First-principles data

| crystal | space group | case | theory | remark | result | experimental value |
|---|---|---|---|---|---|---|
| ZrTiTa₂Si₂ | Amm2, no. 38 | pressurized to 6 GPa | r2SCAN | - | lattice constant a 4.425 Å; lattice parameter b 3.628 Å; c-axis lattice parameter 12.18 Å; ρ_calc 9.465 g/cc; mean distance to the closest neighbouring atom 2.583 Å | - |
| Li₂TaNbO₆ | P4/mmm, no. 123 | - | r2SCAN | doubtful | CBM effective mass 0.42 m_e | - |
| Ca₂H₃NO₆ | P6̄2m, no. 189 | - | r2SCAN+D3(BJ)-ATM | - | theoretical energy gap 3.4 eV | - |
| SnCSi | Pm, no. 6 | - | PBE | - | average volume per atom 18 Å3/atom | - |
| SnWO₅ | Pc, no. 7 | - | PBE | - | lattice constant a 3.804 Å; lattice parameter b 3.851 Å; c-axis lattice parameter 13.69 Å; ρ_calc 6.409 g/cc; mean distance to the closest neighbouring atom 1.899 Å; angle between the a and c axes of the conventional cell 98.70 degrees | - |
| MgMnSe₂ | Cm, no. 8 | - | revPBE | - | total magnetic moment per atom 1.2 μB/atom | - |
| ScAlO₃ | R32, no. 155 | - | PBE | - | lattice constant a 5.105 Å; c-axis lattice parameter 13.70 Å; ρ_calc 3.864 g/cc; mean distance to the closest neighbouring atom 1.971 Å | ScAlO3 (perovskite, Pnma): density = 4.28 g/cm³ |
| tetragonal BaTiO3 | P4mm | +2% biaxial strain in the (001) plane | rigid-ion Morse (force field) | doubtful | average volume per atom 13 Å3/atom | unstrained BaTiO3 (P4mm): volume = 12.81 Å³/atom (298 K, diffraction) |
| Ru₅NiGe₃Si₃ | Imm2, no. 44 | - | SevenNet-l3i5 (machine-learned potential) | without LO-TO splitting | top zone-centre optical mode 286 1/cm | - |
| beta-SrSi₂ | - | +2.4% [001] uniaxial strain, lateral dimensions fixed | MS2 | - | N(E) within ~0.2 eV of EF 0.285 states/eV per atom | - |
| Ge3Si3N8 | P-6 | +3% uniaxial strain along [1-100] | PET-OMat-S (machine-learned potential) | - | elastic strain energy 8.329 meV/atom; uniaxial stress (tension positive) 7.816 GPa | - |
| NaLiS2 | P63/mmc | +1.6% uniaxial strain along [1-100], other dimensions held | GW (G₀W₀@PBEsol) | - | theoretical energy gap 2.4 eV | - |
| Zr₃Sn₃N₈ | R3̄m, no. 166 | - | HSE06@PBE | - | theoretical Eg^dir 2.969 eV | - |
| Pt₃TeSSe₄ | - | 2D slab, uniaxial strain of -0.8% parallel to the shortest primitive vector | HSE06@PBE | doubtful | ionization energy 5.9 eV | - |
| CoMnP | Pnma, no. 62 | - | SevenNet-l3i5 (machine-learned potential) | - | structural energy difference relative to the P6̄2m form -40.01 meV/atom | - |
| AgCu₄Al₅ | C2/m, no. 12 | - | PBE | - | E_f -0.2 eV per atom | - |
| MgCoTi₂O₆ | R3, no. 146 | - | PBE | - | ρ_calc 4.365 g/cc; mean distance to the closest neighbouring atom 1.916 Å; lattice constant a 5.089 Å; c-axis lattice parameter 13.99 Å; average nearest-neighbor distance at the 6-coordinate Co site 2.110 Å | - |
| cubic HfO₂ | - | - | RPBE | doubtful: it includes the strain energy of another functional's geometry | structural energy difference relative to the Pca21 form 60.93 meV/atom | - |
| HfZrGe2O8 | I-4 | at 5 GPa | PBE | - | lattice constant a 4.882 Å; c-axis lattice parameter 10.54 Å; ρ_calc 7.182 g/cc; mean distance to the closest neighbouring atom 1.853 Å; minimum distance from Ge to its nearest neighbors 1.795 Å; distance from Ge to its farthest first-shell neighbor 1.797 Å | - |
| Sr₂ZrHfO₆ | I4/m, no. 87 | +3% (110) biaxial strain, out-of-plane dimension fixed | PBEsol | - | elastic strain energy 29.13 meV/atom; average in-plane stress (σxx + σyy)/2 (tensile > 0) 10.84 GPa | - |
| Sr₂SbF | P4/mmm, no. 123 | - | PBEsol | - | average volume per atom 29 Å3/atom | - |
| LiTaO₃ | P4/mbm, no. 127 | - | r2SCAN | - | theoretical energy gap 2.9 eV | LiTaO3 (R3c): band gap = 4.7 eV |
| Ba₃ZnP₂S | P4/mmm, no. 123 | - | PBE | - | theoretical energy gap 0.4 eV | - |
| Si₃Sn | P4̄m2, no. 115 | biaxially strained by +1.6% in the (001) plane | MACE-MPA-0 (machine-learned potential) | - | minimum optical phonon frequency ω_min at the Γ point (imaginary modes negative) 111.8 1/cm | - |
| Sr₂HfTiO₆ | I4/m, no. 87 | biaxially strained by -0.5% in the (001) plane | PBEsol | - | average volume per atom 13 Å3/atom | - |
| SnSi₅Ge₆ | P3m1, no. 156 | - | PET-MAD-S 1.6 (machine-learned potential) | - | G_VRH 41.78 GPa; VRH Young's modulus 105.2 GPa; elastic tensor component C11 133.5 GPa; elastic tensor component C12 45.22 GPa; elastic tensor component C13 36.86 GPa; elastic tensor component C33 148.5 GPa | - |
| Lu2AsPO8 | I-4m2 | - | PBE0@PBE | - | theoretical energy gap 7.1 eV | - |
| Ge | Ia3̄, no. 206 | - | r2SCAN | - | average volume per atom 21 Å3/atom | Ge (Fd-3m): volume = 22.63 Å³/atom (298 K, diffraction) |
| CuO₂ | Cmcm, no. 63 | pressurized to 10 GPa | PBE+D3(BJ) | - | average volume per atom 9 Å3/atom | CuO2 (Fmmm) at ambient pressure: volume = 18.93 Å³/atom (diffraction) |
| CoW | Pmma, no. 51 | - | PBEsol | - | N(E) within ~0.2 eV of EF 0.853 states/eV per atom; mean Fermi velocity ⟨vF⟩ 3.756 10⁵ m/s | - |
| AlInO₃ | R3c, no. 161 | - | LDA | - | E_f -2.6 eV per atom | - |
| LaZnSb₂ | P4/nmm, no. 129 | - | PBEsol | - | average volume per atom 25 Å3/atom | - |